Simulation summary

With r²SCAN+rVV10, we obtain for Rb3Sb2Br9 [P-3m1, #164] an atomization energy per atom of 2.80 eV/atom.

Calculations on double perovskite WMgBa2O6 with revPBE+D3 yield a low-frequency dielectric constant of 22.0. In the lab, WMgBa2O6 (Fm-3m) shows a static permittivity of 19 (complex perovskite, at microwave frequency).

Calculations on layered CoLiO2 with r2SCAN yield an a-axis length of 2.809 Å and a c lattice constant of 13.944 Å. Experimentally, it has a = 2.81, c = 14.072 Å (powder, annealed at 900 C with 0.3 wt% MgCO3, Mg near surface, XRD).

Calculations on CeRh3 [Pm-3m] with PBE yield an E_form of -0.61 eV/atom.

With r²SCAN+rVV10, we obtain for malayaite (SnCaSiO5) a low-frequency dielectric constant of 19.2. As measured, SnCaSiO5 (C2/c) has a static permittivity of 11.4 (polycrystal, microwave dielectric measurement).

With MS2, we obtain for WCeO4Cl [Pc, #7] a spin magnetic moment μS on the cerium atom of 0.94 μB.

Calculations on spinel Cr2CdSe4 [Fd-3m, #227] with r²SCANh yield an a-axis length of 10.801 Å. In experiments on it, a = 10.755 Å (spinel).

With r²SCAN0, we obtain for ZnTa2O6 [P42/mnm] a calculated minimum direct band gap of 5.66 eV. Measurements on ZnTa2O6 (Pbcn) find a band gap of 4.36 eV.

Calculations on NbS2Cl2 [C2/m] with PBE (remark: it relaxed far from the starting structure) yield an a-axis length of 6.365 Å, a lattice parameter b of 11.184 Å, a c lattice constant of 8.251 Å and an angle between the a and c axes of 113.88 degrees. In the lab, NbS2Cl2 (C2/m) shows a = 6.278, b = 11.091, c = 6.693 Å (crystal structure determination, on the paper's own axes).

Calculations on PtTe [R-3m, #166] with MS2 yield a cell volume per atom of 22.4 Å^3/atom. Experiment gives it a volume of 22.65 Å³/atom (diffraction).

Calculations on Ga2BaGe2O8 [P21/c, #14] with LDA yield a low-frequency dielectric constant of 7.6. Measurements on Ga2BaGe2O8 (P21/c) find a static permittivity of 7 (P21/a, ceramic, at ~13 GHz, 98% dense).

With revPBE, we obtain for ZrS3 [P21/m, #11] a cell volume per atom of 27.7 Å^3/atom.

Calculations on YbNaP2S6 [P-1, #2] with r2SCAN yield a magnetic moment of 0.10 μ_B/atom.

Calculations on FeDyO3 orthoferrite with LDA yield a cell volume per atom of 9.8 Å^3/atom. Experimentally, FeDyO3 (Pnma) has a volume of 11.31 Å³/atom (293 K, diffraction).

With r2SCAN, we obtain for olivine-type MgLiPO4 a calculated minimum direct band gap of 6.48 eV.

Calculations on rhombohedral BiI3 with r²SCAN+rVV10, corrected for spin-orbit coupling yield a calculated minimum direct band gap of 1.58 eV. In experiments on BiI3 (R-3), the smallest direct gap is 1.96 eV (single crystal, spectroscopic ellipsometry).

Calculations on rhombohedral SbI3 [R-3, #148] with r²SCAN+D4 yield a calculated minimum direct band gap of 2.31 eV. As measured, it has a band gap of 2.2 eV.

With revPBE, we obtain for C14 Laves phase Cr2Ti a cell volume per atom of 13.7 Å^3/atom. Experimentally, it has a volume of 14.05 Å³/atom (diffraction).

With revPBE, we obtain for wulfenite (PbMoO4) [I41/a] a high-frequency dielectric constant of 4.85.

With PBE, we obtain for BaSi2O5 [Pnma, #62] a cell volume per atom of 15.6 Å^3/atom. Experimentally, it has a volume of 15.05 Å³/atom (diffraction).

Calculations on tolbachite (CuCl2) with BLYP (remark: it relaxed far from the starting structure) yield an a-axis length of 16.672 Å, a lattice parameter b of 3.352 Å, a c lattice constant of 13.271 Å and an angle between the a and c axes of 129.93 degrees. Experiment gives it a = 6.897, b = 3.296, c = 6.816 Å (monoclinic layered, 293 K, x-ray powder diffraction, on the paper's own axes).

With BLYP, we obtain for Cs2Hg3I8 [Cm] (remark: it relaxed far from the starting structure) a cell volume per atom of 63.3 Å^3/atom. Experimentally, Cs2Hg3I8 (Cm) has a volume of 45.23 Å³/atom (294 K, diffraction).

Calculations on cattierite (CoS2) with OFR2 yield a magnetic moment of 0.33 μ_B/atom. As measured, it has a saturation moment per atom of 0.28 μB (ground state).

With r²SCAN+D3, we obtain for Ga3Sc5 [P63/mcm, #193] an a-axis length of 8.036 Å and a c lattice constant of 5.891 Å. Experimentally, it has a = 8.067, c = 6.036 Å (Si3Mn5 type).